DFT results

DFT-PBEsol run on FeCo2 in C2/m, +1.5% uniaxial strain along [001] finished: net magnetic moment = 1.89 μB/atom
rev-vdW-DF2 run on NiMn in Amm2, at 10 GPa finished: volume = 10.4 Å³/atom; vs observed: NiMn (P4/mmm) at ambient pressure: volume = 11.89 Å³/atom (diffraction)
DFT-PBE run on Y2TaNbO8 in P2 finished: shortest distance from O to its first shell of neighbours = 1.863 Å, longest distance from O to its first shell of neighbours = 1.991 Å
MS2 run on InAlSc₈N₁₀ in P1̄, #2 finished: calculated band gap = 0.81 eV
DFT-PBE run on Ga₄SrBa in Pmmm, #47, at the lattice parameters of BaCaGa₄ finished: density of states within about 0.2 eV of the Fermi level = 0.516 states/eV per atom
PBE+D3 run on As, atomically thin sheet, both in-plane lattice constants changed by -1% (remark: doubtful) finished: energy relative to the unstrained cell = 1.890 meV/atom
PBE+D3(BJ) run on AlInN₂ in P3m1, #156, biaxially strained by -1% in the (0001) plane finished: energy relative to the unstrained cell = 2.583 meV/atom, mean in-plane stress, positive in tension = -3.248 GPa
DFT-PBEsol run on MnTe in P63/mmc, +2.4% biaxial strain in the (0001) plane (remark: doubtful) finished: density of states within about 0.2 eV of the Fermi level = 0.405 states/eV per atom
MACE-MPA-0 (machine-learned potential) run on Li₄GeO₄ in P1̄, #2 finished: volume = 10.3 Å³/atom; vs observed: Li4GeO4 (Cmcm): volume = 9.60 Å³/atom (diffraction)
DFT-PBEsol run on In2GaP2As in P3m1 finished: lattice constant a = 4.106 Å, lattice constant c = 10.06 Å, density = 4.928 g/cm³, mean distance to the nearest neighbour = 2.465 Å
DFT-PBE run on Cu₃Ag₂Pt in P4mm, #99 finished: density of states at the Fermi level = 0.299 states/eV per atom
DFT-PBEsol run on SnPb₂Ge in P4̄m2, #115 finished: lowest optical phonon at the zone centre (negative if imaginary) = 20.50 cm⁻¹